Simulation summary

DFT-LDA predicts that copper oxide (Cu₂O) (space group Pn3̄m, no. 224) (biaxially strained by +2.4% in the (111) plane) has a computed min. direct gap of 0.416 eV. In experiments on unstrained Cu2O (cuprite, Pn-3m), the band gap is 2.17 eV (single crystal, 1.2 K, optical absorption). HSE06@PBE gives BaPCl (space group Cc, no. 9) (biaxially strained by -1% in the (001) plane) a computed min. direct gap of 1.718 eV. RPBE gives half-Heusler PtTiGe (space group F4̄3m, no. 216) a computed min. direct gap of 1.679 eV. HSE06@PBE predicts that lanarkite-type MoPb₂O₅ has a computed min. direct gap of 4.200 eV. HSE06@PBE predicts that ordered Ga₀.₇₅Al₀.₂₅Sb (space group Pmm2, no. 25) (remark: doubtful: the step to a band edge, which was taken from another method's bands, may not hold here) has a computed min. direct gap of 0.969 eV. HSE06@PBE predicts that hafnium tin oxide (HfSn₃O₈) (space group C2/m, no. 12) ((001) biaxial strain, ε∥ = +2.4%, ε⊥ = 0) has a computed min. direct gap of 3.157 eV. optB86b-vdW predicts that Ga₃InSe₃S (space group P3m1, no. 156) (biaxially strained by +1.6% in the (0001) plane) has a computed min. direct gap of 0.403 eV. mBJ gives intermetallic Hf₂PtNiSn₂ (space group R3m, no. 160) a computed min. direct gap of 1.228 eV. GGA-PBE predicts that chalcopyrite MgSiP₂ (space group I4̄2d, no. 122) (biaxially strained by -1.5% in the (001) plane) has a computed min. direct gap of 1.509 eV. In the lab, unstrained MgSiP2 (chalcopyrite, I-42d) shows a band gap of 2.03 eV. HSE06@PBE predicts that GeSiS2Se2 (space group C2) (+1% uniaxial strain along [001]) has a computed min. direct gap of 2.695 eV. HSE03 predicts that sodium bismuth titanium oxide (NaBiTi₂O₆) (space group Fm3̄m, no. 225) has a computed min. direct gap of 2.789 eV. Experimentally, Na0.5Bi0.5TiO3 (alloy, R3c) has an optical gap of 3.03 eV (ceramic, direct-gap Tauc extrapolation, UV-visible Tauc plot). PBE+U gives TiO₂-II a computed min. direct gap of 2.906 eV. In experiments on TiO2 (anatase, I41/amd), the smallest direct gap is 3.98 eV (experiment quoted from earlier work). HSE06 hybrid DFT gives W2Mo2S3Se5 (space group Pm) a computed min. direct gap of 1.645 eV. HSE06@PBE gives trigonal Ge₂Sb₂Te₅ (ε_[112̄0] = +1%, uniaxial) a computed min. direct gap of 0.466 eV. Experimentally, unstrained Ge2Sb2Te5 (hexagonal, P-3m1) has an optical gap of 0.5 eV. PW91 gives yttrium scandium nitride (YScN₂) (space group P4/mmm, no. 123) (remark: doubtful: the gap is so narrow that the bands may be crossed or inverted) a computed min. direct gap of 0.087 eV. GW (G0W0@PBE) predicts that GaBP₂ (space group P4̄m2, no. 115) has a computed min. direct gap of 1.521 eV. GW (G0W0@PBE) gives K2BrI (space group P4/mmm) a computed min. direct gap of 5.295 eV. HSE06@PBE gives a sheet of ordered Hf₀.₅Zr₀.₅Se₂ a computed min. direct gap of 1.234 eV. HSE06@PBE gives zinc selenide (ZnSe) (space group P6₄22, no. 181) a computed min. direct gap of 1.361 eV. In the lab, ZnSe (F-43m) shows a band gap of 2.67 eV (300 K, direct). GW (G0W0@PBEsol) predicts that AlBN₂ (space group P6̄m2, no. 187) (2 GPa) has a computed min. direct gap of 3.648 eV. GGA-PBE gives ZrSiO₄ (space group F4̄3m, no. 216) (using the GeSiO₄ cell parameters) a computed min. direct gap of 5.083 eV. DFT-LDA predicts that barium indium oxide (Ba₃In₂O₆) (space group I4/mmm, no. 139) (ε_[001] = +2.4%, uniaxial) has a computed min. direct gap of 1.491 eV. PBE0@PBE gives hafnium platinum sulfide (HfPtS₄) (space group P2/m, no. 10) a computed min. direct gap of 2.501 eV. GGA-PBEsol predicts that rubidium lanthanum sulfide (RbLaS₂) (space group R3̄m, no. 166) (biaxially strained by -1.2% in the (101̄0) plane) has a computed min. direct gap of 2.655 eV. GW (G0W0@PBE) gives wurtzite AlSb a computed min. direct gap of 1.444 eV. In experiments on AlSb (F-43m), the smallest direct gap is 2.3 eV (300 K). HSEsol gives magnesium copper selenide (MgCu₂Se₂) (space group P4̄m2, no. 115) (under uniaxial strain of +1% in the [100] direction, other dimensions fixed) (remark: doubtful: the step to a band edge, which was taken from another method's bands, may not hold here) a computed min. direct gap of 0.447 eV. HSE06@PBE gives ordered BeSe₀.₇₅S₁.₂₅ (space group P1, no. 1) a computed min. direct gap of 1.678 eV. DFT-LDA predicts that ordered Zr₀.₇₅Ti₀.₂₅O₂ (space group Amm2, no. 38) (12 GPa) has a computed min. direct gap of 2.841 eV. GGA-PBE gives GeHf₅N₈ (space group Pm, no. 6) a computed min. direct gap of 1.497 eV. RPBE predicts that cubic CdS (space group F4̄3m, no. 216) (ε_[111] = +0.75%, uniaxial) has a computed min. direct gap of 1.095 eV. Experimentally, unstrained CdS (sphalerite, F-43m) has a band gap of 2.42 eV (298 K). PBE+D3(BJ) predicts that ordered W₀.₅Mo₀.₅O₂ (space group P6̄m2, no. 187) (under uniaxial strain of +1% in the [11̄00] direction, other dimensions fixed) has a computed min. direct gap of 1.192 eV. r²SCAN+SOC gives cesium tin bromide (Cs₂SnBr₆) (space group Fm3̄m, no. 225) (using the Cs₂SnI₆ cell parameters) a computed min. direct gap of 2.129 eV.